DFT results

WTaCN (No. 157), cell parameters taken from TaNbCN
functional: GGA-PBEsol
mean distance to the nearest neighbour: 2.214 Å
mean distance from the W site to its 6 nearest neighbours: 2.197 Å

SrK2C2O6 (No. 166)
functional: LDA+U
elastic constant C33: 66.35 GPa
elastic constant C44: 13.71 GPa
Poisson's ratio (Hill average): 0.337
longitudinal speed of sound in a polycrystal: 5.349 km/s
transverse speed of sound in a polycrystal: 2.655 km/s
elastic Debye temperature: 368.1 K

MnNd2O4 (No. 69)
functional: HSE06 hybrid DFT
net magnetic moment: 0.08 μB per atom

IrCr3 (No. 223), -1.6% [110] uniaxial strain
functional: PET-OMAD-S (machine-learned potential)
volume: 12.0 Å³ per atom
experimental value: unstrained IrCr3 (Pm-3n): volume = 12.85 Å³/atom (diffraction)

beta-Si3N4 (P63/m), +1.2% uniaxial strain along [11-20]
functional: PET-OMat-S (machine-learned potential)
volume: 10.7 Å³ per atom
experimental value: unstrained Si3N4 (P63/m): volume = 10.39 Å³/atom (150 K, diffraction)

InS (No. 225)
functional: GGA-PBEsol
density: 5.598 g/cm³
mean distance to the nearest neighbour: 2.793 Å
lattice constant a: 5.586 Å
mean distance from the S site to its 6 nearest neighbours: 2.793 Å
experimental value: InS (Pnnm): density = 5.18 g/cm³

LuLaO3 (No. 167)
functional: GGA-PBE
hole mass (harmonic mean over directions): 0.922 m_e

fluorite-type LuH2 (Fm-3m), +0.75% biaxial strain in the (110) plane
functional: PET-OMAD-S (machine-learned potential)
volume: 10.3 Å³ per atom
experimental value: unstrained LuH2 (Fm-3m): volume = 10.62 Å³/atom (diffraction)

Ta2Nb4O15 (Cm)
functional: r2SCAN meta-GGA
lattice constant a: 12.65 Å
lattice constant b: 7.037 Å
lattice constant c: 7.157 Å
density: 5.979 g/cm³
mean distance to the nearest neighbour: 1.922 Å
β of the conventional cell: 121.9 °

TiCaNP (No. 160)
functional: PET-OMAD-S (machine-learned potential)
lowest optical phonon at the zone centre (negative if imaginary): 166.0 cm⁻¹

TaScO4 (No. 65), ε_biax = -2% in the (100) plane
functional: GGA-PBEsol
volume: 11.4 Å³ per atom

PtTi3Si4 (No. 6), ε_biax = -1% in the (001) plane
functional: GGA-PBEsol
longest distance from Si to its first shell of neighbours: 2.805 Å
strain normal to the (001) plane: 1.506 %

SnZnLa (No. 46), +1.6% strain along the [010] axis, no transverse cell relaxation
functional: PET-MAD-S 1.6 (machine-learned potential)
remark: doubtful: it relaxed to a cell whose proportions differ from the given one's by over 8%
energy relative to the unstrained cell: 2.385 meV/atom
uniaxial stress, positive in tension: 1.791 GPa

zinc-blende GaSb (No. 216)
functional: PBE+SOC
volume: 30.6 Å³ per atom

Ag4Mn2O5 (Fddd)
functional: PBE+U
volume: 13.6 Å³ per atom

ordered In0.75Ga0.25Se (No. 156)
functional: PBE+D3(BJ)
lowest optical phonon at the zone centre (negative if imaginary): 18.61 cm⁻¹